Simulation summary

antiperovskite Ca3OSn [No. 221], +1.5% isotropic strain within the (110) plane
functional: GGA-PBEsol
mean atomic volume: 22.4 Å³ per atom
experimental value: unstrained Ca3OSn (Pm-3m): volume = 22.59 Å³/atom (diffraction)

Co2Si [P63/mmc]
functional: AM05
ΔEf: -0.51 eV atom⁻¹
experimental value: Co2Si (Pnma): formation enthalpy = -123 kJ/mol, or -0.4249 eV/atom (powder, 298 K, Knudsen effusion mass spectrometry)

Au4Mg3Mn [No. 139]
functional: MACE-MPA-0 (machine-learned potential)
ΔEf: -0.47 eV atom⁻¹

In6N4PAs [P3m1]
functional: N12
mean atomic volume: 18.6 Å³ per atom

FeInRuTa [No. 216], at the lattice parameters of TaRuFeAl
functional: r²SCAN
average nearest-neighbor distance: 2.608 Å
average distance from the In site to its 8 nearest neighbors: 2.608 Å

Al2FeIr2MnTa2 [No. 115]
functional: HSE
calculated electronic band gap: 0.00 eV

α-cristobalite germanium dioxide, uniaxial [100] strain of +2%
functional: DD-RSH-CAM
calculated electronic band gap: 8.26 eV
experimental value: unstrained GeO2 (amorphous): optical gap = 5.63 eV

C6Al2Cl10N2S4 [P-1], at 1 GPa
functional: rVV10
remark: doubtful
direction-averaged hole mass mh (harmonic mean): 2.684 m_e